Computed values

crystal & space group & system & theory & volume [Å³ per atom] & observed \\
\hline
CuInS2 & R3m & - & PET-OMat-S (machine-learned potential) & 21.7 & CuInS2 (I-42d): volume 21.04 Å³/atom (diffraction) \\
Ag3Al5 & Cmm2 & - & DFT (r2SCAN) & 16.4 & - \\
CaGa2SiN4 & I-42m & P = 6 GPa & DFT (r2SCAN) & 11.2 & - \\
VPt & P4/mmm & +2% strain applied along the [001] axis & DFT (PBEsol) & 14.0 & unstrained VPt (P4/mmm): volume 14.08 Å³/atom (diffraction) \\